{"compound": "Na4Al3GaP4H4", "space_group": "Cm", "method": "DFT (PBEsol)", "V/N [Å^3/atom]": 17.1}
{"compound": "CdHg11S12", "space_group": "Pm", "method": "MACE-MPA-0+D3(BJ) (machine-learned potential)", "V/N [Å^3/atom]": 26.0}
{"compound": "CuGe", "space_group": "P63/mmc", "method": "r2SCAN meta-GGA", "V/N [Å^3/atom]": 15.3}
{"compound": "BiSbTe2O7", "space_group": "C2", "method": "r2SCAN meta-GGA", "V/N [Å^3/atom]": 16.5}
{"compound": "Ta3Ti3In2", "space_group": "I4mm", "method": "DFT (PBEsol)", "V/N [Å^3/atom]": 17.9}
{"compound": "TaRh3", "space_group": "R-3m", "method": "r2SCAN meta-GGA", "V/N [Å^3/atom]": 14.4, "experimental value": "TaRh3 (Pm-3m): volume 14.38 Å³/atom (diffraction)"}
{"compound": "InGa3Al2AsSb5", "space_group": "P1", "method": "HSE06 hybrid DFT", "V/N [Å^3/atom]": 28.9}
{"compound": "Ba2CoVO6", "space_group": "Fm-3m", "method": "WC", "remark": "doubtful: the run may have ended in a false, metastable or unconverged electronic or spin state", "V/N [Å^3/atom]": 12.1}
{"compound": "LuTlS2", "space_group": "R-3m", "method": "CHGNet 0.3.0 (machine-learned potential)", "V/N [Å^3/atom]": 25.6}
{"compound": "TiMn2O6", "space_group": "P-31m", "method": "DFT (PBEsol)", "remark": "not the ground state", "V/N [Å^3/atom]": 9.4}
{"compound": "Sn3Ge2", "space_group": "Imma", "method": "SOGGA", "V/N [Å^3/atom]": 29.5}
{"compound": "vanadium tetraphosphide", "space_group": "C2/m", "method": "DFT (PBEsol)", "V/N [Å^3/atom]": 15.2}
{"compound": "In3AlGa2Sb6", "space_group": "P31m", "method": "MACE-MPA-0 (machine-learned potential)", "V/N [Å^3/atom]": 32.9}
{"compound": "NbW2Rh3Al6", "space_group": "Cmmm", "method": "PET-OMat-S (machine-learned potential)", "V/N [Å^3/atom]": 14.8}
{"compound": "Mn3Ni2", "space_group": "P4/mmm", "method": "r2SCAN meta-GGA", "V/N [Å^3/atom]": 12.9}
{"compound": "RbNbCl6", "space_group": "R-3", "method": "r2SCAN meta-GGA", "V/N [Å^3/atom]": 28.1}
{"compound": "RhAu8", "space_group": "I4/mmm", "method": "DFT (PBEsol)", "V/N [Å^3/atom]": 16.9}
{"compound": "Ti2Co3Ga", "space_group": "P-3m1", "method": "MACE-MPA-0 (machine-learned potential)", "V/N [Å^3/atom]": 12.6}
{"compound": "La4HfTi2O12", "space_group": "R-3", "method": "DFT (PBEsol)", "V/N [Å^3/atom]": 12.5}
{"compound": "Ta10IrPd", "space_group": "P-1", "method": "SevenNet-0 (machine-learned potential)", "V/N [Å^3/atom]": 17.7}
{"compound": "Zn2Ge2Sb3As", "space_group": "C2", "method": "DFT (PBEsol)", "V/N [Å^3/atom]": 26.6}
{"compound": "Pb4Cd2TeSSe4", "space_group": "C2", "method": "PET-OMAD-S (machine-learned potential)", "V/N [Å^3/atom]": 26.7}
{"compound": "W2Al", "space_group": "P-3m1", "method": "r2SCAN meta-GGA", "V/N [Å^3/atom]": 15.5}
{"compound": "Ta2WC3", "space_group": "I4/mmm", "method": "DFT (PBEsol)", "V/N [Å^3/atom]": 10.7}